Formula & Symmetry & experiment & Theory & K$_0$ [GPa] \\
\hline
Gd$_3$AgGa$_5$ & R32 & - & r²SCAN & 75 \\
Th$_2$VS$_5$ & Pbam & - & r²SCAN & 82 \\
YRu$_2$Ge$_2$ & I4/mmm & - & r²SCAN & 147 \\
Zr$_2$InC MAX phase & - & bulk modulus 127 GPa (211 MAX phase, hexagonal, powder, high-pressure XRD in DAC) & r²SCAN & 127 \\